{"compound": "Ga5P4Bi", "space_group": "R3m", "method": "r2SCAN", "density of states within about 0.2 eV of the Fermi level [states/eV per atom]": 0.094}
{"compound": "Hg3PbS3Te", "space_group": "Pmn21", "method": "PBEsol", "remark": "doubtful", "mean electronic relative permittivity": 11.22, "long-wavelength refractive index (mean over directions)": 3.349}
{"compound": "YAl2B2N5", "space_group": "Imm2", "method": "SCAN", "hole mass (harmonic mean over directions) [m_e]": 1.525}
{"compound": "La2Ir2Ni", "space_group": "Immm", "method": "PET-OMat-S (machine-learned potential)", "shear modulus (Hill average) [GPa]": 27.08, "Young's modulus (Hill average) [GPa]": 74.96, "Poisson's ratio (Hill average)": 0.384, "longitudinal speed of sound in a polycrystal [km/s]": 3.567, "transverse speed of sound in a polycrystal [km/s]": 1.548, "elastic Debye temperature [K]": 188.1}
{"compound": "Ta2AgPt5", "space_group": "P4/mmm", "method": "PBEsol", "density of states within about 0.2 eV of the Fermi level [states/eV per atom]": 0.402, "shear modulus (Hill average) [GPa]": 111.9, "Young's modulus (Hill average) [GPa]": 295.5, "elastic constant C11 [GPa]": 363.6, "elastic constant C12 [GPa]": 239.7, "elastic constant C13 [GPa]": 214.7}
{"compound": "L12 Ni3Sn", "system": "-1.5% biaxial strain in the (001) plane", "method": "HSE12", "lowest optical phonon at the zone centre (negative if imaginary) [cm⁻¹]": 140.4}
{"compound": "A15 V3Al", "system": "+0.75% uniaxial strain along [110]", "method": "PBEsol", "density of states within about 0.2 eV of the Fermi level [states/eV per atom]": 1.602, "largest spin moment on one atom [μB]": 0.000, "energy relative to the unstrained cell [meV/atom]": -4.391, "uniaxial stress, positive in tension [GPa]": -0.477}
{"compound": "LaGa2Cu3O6", "space_group": "C2/m", "method": "r²SCANh", "calculated band gap [eV]": 2.32}
{"compound": "ordered Ge0.5Si0.5S2", "space_group": "I-4", "method": "revPBE0", "calculated band gap [eV]": 4.37}
{"compound": "Zn2SnSiAs4", "space_group": "I-42m", "system": "+1.6% biaxial strain in the (001) plane, other dimensions held", "method": "PET-OMAD-S (machine-learned potential)", "lowest optical phonon at the zone centre (negative if imaginary) [cm⁻¹]": 69.10}
{"compound": "Ti3Co2Cu", "space_group": "P4/mmm", "system": "+3% biaxial strain in the (001) plane", "method": "r2SCAN", "remark": "doubtful", "strain normal to the (001) plane [%]": -3.056}
{"compound": "tetragonal BaMoO4", "system": "+2.4% uniaxial strain along [100], other dimensions held", "measured": "unstrained BaMoO4 (I41/a): highest zone-centre phonon 892 cm⁻¹ (spontaneous Raman)", "method": "PBEsol", "remark": "without LO-TO splitting", "highest zone-center phonon [cm⁻¹]": 886}